First-principles data

BaBiHgNa (#216); GGA-PBEsol; volume per atom: 32.1 Å3/atom
PbS$_{2}$Sn (#166), substitutional In impurity at the Sn site (InSn), 1/7 substitution; r²SCAN+rVV10; substitution energy: 0.06 eV
NaBaSrO6I (F-43m); HSE06 hybrid DFT (remark: doubtful: it includes the strain energy of another functional's geometry); enthalpy of mixing ΔH$_{mix}$ from the Fm$\bar{3}$m end members NaBa$_{2}$O$_{6}$I and NaSr$_{2}$O$_{6}$I: 6.228 meV per atom
FePt2Mn (Cmmm); r2SCAN meta-GGA; theoretical band gap E$_{g}$: 0.00 eV
GeSi2 (Fmmm), In substituting for Ge (next to 2 Ge and 2 Si), 1 in 12; vdW-DF2 (remark: doubtful: it includes the strain energy of another functional's geometry); substitution energy: 0.86 eV
Al$_{2}$GaTe$_{3}$ (#12), substitutional Si impurity at the Al site (SiAl) (next to 1 Al and 3 Te), 1/12 substitution; TM (remark: doubtful: it includes the strain energy of another functional's geometry); substitution energy: 1.51 eV
TaV2N (C2/m), (010) surface, 8.7 Å film; rev-vdW-DF2 (remark: doubtful: it includes the strain energy of another functional's geometry); surface energy per unit area: 2.58 J m-2
BeCdZn2S4 (R3m), N substituting for S (next to 1 Be and 3 Zn), 1 in 16; r2SCAN meta-GGA (remark: doubtful: the moment doesn't fit the electron count, so bands are partly filled on this k-mesh); cell spin magnetic moment: 0.554 μ_B; highest spin moment of any atom: 0.070 μ_B
Hf$_{3}$O$_{12}$Sr$_{4}$Ti (#2), neutral Sr vacancy defect (VSr) (8-fold site), 40-atom supercell, elemental reference states; AM05 (remark: doubtful: it includes the strain energy of another functional's geometry); defect formation energy: 8.75 eV
Ni$_{3}$Pt(10$\bar{1}$0) surface (#166), 4.5 Å thick film; DFT-LDA (remark: doubtful: it includes the strain energy of another functional's geometry); surface energy per unit area: 2.75 J m-2
perovskite CrMn$_{2}$O$_{6}$Sb, neutral O vacancy defect (VO) (site 2 of 3), periodic cell with 40 atoms; r²SCAN+rVV10 (remark: not the ground state); theoretical maximum gap around the Fermi energy: 1.059 eV; theoretical highest occupied to lowest unoccupied eigenvalue gap: 1.059 eV
potassium gold bromide K2AuBr4 (P4/mmm), Rb substituting for K, 1 in 8; GGA-PBEsol; mean density of states in a window of roughly ±0.4 eV centred on E$_{F}$: 0.295 states/eV per atom
BiO$_{8}$SbSc$_{2}$ (#65); GGA-PBEsol (remark: without LO-TO splitting); highest Γ-point phonon frequency: 715 cm-1
CoGeTe(001) surface (#61), 11.0 Å thick film; HISS+SOC; theoretical band gap E$_{g}$: 1.16 eV; vs measured: bulk CoGeTe (orthorhombic, Pbca): band gap = 0.6 eV (approximate)
Ag$_{2}$Al$_{2}$Co (#69); r2SCAN meta-GGA; volume per atom: 15.5 Å3/atom
Ga$_{4}$Se$_{3}$Te$_{3}$(010) surface (#8), 6.1 Å thick film; GGA-PBEsol; E$_{vac}$ − E$_{VBM}$: 5.37 eV
La2AgSi (P21/m), neutral La-on-Ag antisite, 32-atom cell; r²SCAN+SOC; mean density of states in a window of roughly ±0.4 eV centred on E$_{F}$: 0.884 states/eV per atom
AgCo$_{3}$Cu$_{3}$ (#186), substitutional Mn impurity at the Cu site (MnCu) (site 1 of 3), 16.7% Mn doping; PBEsol+DMFT; long-time d-shell moment in the paramagnet (maximum over sites): 1.673 μ_B; highest instantaneous on-site magnetic moment of the d electrons: 2.590 μ_B
CMo$_{2}$Si$_{2}$Sr (#123); HSE06 hybrid DFT; mean density of states in a window of roughly ±0.4 eV centred on E$_{F}$: 0.281 states/eV per atom
BaO$_{3}$Si (#19), substitutional Lu impurity at the Ba site (LuBa), 25% Lu doping; HSE06 hybrid DFT; theoretical maximum gap around the Fermi energy: 4.487 eV; theoretical highest occupied to lowest unoccupied eigenvalue gap: 0.000 eV
Ag$_{4}$Se$_{4}$Si(010) surface (#8), 8.8 Å thick film; HSE06 hybrid DFT (remark: doubtful: it includes the strain energy of another functional's geometry); surface energy per unit area: 0.17 J m-2
In2GaAs3 (P21), neutral Ga-on-In antisite (site 1 of 2), 24-atom cell, from the pure elements; PET-OMat-S+D3(BJ) (machine-learned potential); defect formation energy: -0.12 eV
K$_{2}$Na$_{2}$SSe (#99), substitutional As impurity at the S site (AsS), 1/4 substitution; DFT-LDA; cell spin magnetic moment: 0.999 μ_B
GdPt2Si2 (P4/nmm), (100) surface, 6.3 Å film; BEEF-vdW; mean density of states in a window of roughly ±0.2 eV centred on E$_{F}$: 0.819 states/eV per atom; spin polarisation of the electronic states near the Fermi level: -11.81 %; highest spin moment of any atom: 6.755 μ_B
Al$_{4}$Bi$_{2}$O$_{9}$ (#55), substitutional H impurity at the O site (HO) (site 3 of 4), 1/18 substitution; MS0 (remark: doubtful: it includes the strain energy of another functional's geometry); substitution energy: 5.84 eV
FeLa$_{2}$LiO$_{6}$ (#148), substitutional In impurity at the Fe site (InFe), 1/4 substitution; PBEsol+U (remark: not the ground state); cell spin magnetic moment: 9.058 μ_B; highest spin moment of any atom: 2.855 μ_B
tetragonal AgCl$_{2}$Cs(100) surface, 7.4 Å thick film; HSEsol; theoretical band gap E$_{g}$: 3.70 eV; vs measured: bulk AgCl2Cs (Cmcm): optical gap = 4.17 eV (powder, UV-vis spectrum)
As$_{2}$BiSb (#160); SCAN+rVV10; mean density of states in a window of roughly ±0.4 eV centred on E$_{F}$: 0.180 states/eV per atom
FrLiNaP (#31); HSE06 hybrid DFT; volume per atom: 29.4 Å3/atom
Al$_{8}$As$_{7}$B$_{2}$P$_{2}$Sb (#6); DFT-LDA (remark: doubtful: it includes the strain energy of another functional's geometry); enthalpy of mixing ΔH$_{mix}$ from the R3m end members BAl$_{4}$PSb$_{4}$ and BAl$_{4}$PAs$_{4}$: 26.28 meV per atom
OsAl2 (I4/mmm), (101) surface, 8.9 Å film; HSE06 hybrid DFT (remark: doubtful: it includes the strain energy of another functional's geometry); surface energy per unit area: 2.82 J m-2
CaY2Zn2 (P4/mbm); r2SCAN meta-GGA; unit-cell edge length a: 8.264 Å; c-axis length: 3.819 Å; density ρ: 4.440 g/cc; ⟨d$_{NN}$⟩: 3.111 Å; shortest nearest-neighbor distance: 3.082 Å